Simulation summary

[r2SCAN meta-GGA] Zr₄N (#64): enthalpy of formation = -0.83 eV per atom
[r2SCAN+rVV10] CsRbCu₂ZrSe₄ (#3): enthalpy of formation = -1.15 eV per atom
[r2SCAN meta-GGA] YCoGa₄ (#63): enthalpy of formation = -0.48 eV per atom
[r2SCAN meta-GGA] La3Pd2Pt (Cmmm): enthalpy of formation = -0.90 eV per atom
[r2SCAN meta-GGA] LaAg₂SnSi (#107): enthalpy of formation = -0.46 eV per atom
[r2SCAN meta-GGA] TiCoRh4Zn2 (P4/mmm): enthalpy of formation = -0.53 eV per atom
[r2SCAN meta-GGA] HfTiRhIr (#216): enthalpy of formation = -0.87 eV per atom
[r2SCAN meta-GGA] Y₄Co₂InGe₄ (#12): enthalpy of formation = -0.77 eV per atom
[r2SCAN meta-GGA] Zr₃(AsO₄)₄(O₂)₂ (#2): enthalpy of formation = -1.88 eV per atom
[r2SCAN+rVV10] silicon disulfide (#14): enthalpy of formation = -0.75 eV per atom [measured: SiS2 (Ibam): formation enthalpy -250 kJ/mol, or -0.88 eV/atom (298 K, thermochemical tables)]
[r2SCAN meta-GGA] Y9Mg3C2 (P-3m1): enthalpy of formation = -0.23 eV per atom
[r2SCAN meta-GGA] Co₂RhGa₄ (#139): enthalpy of formation = -0.30 eV per atom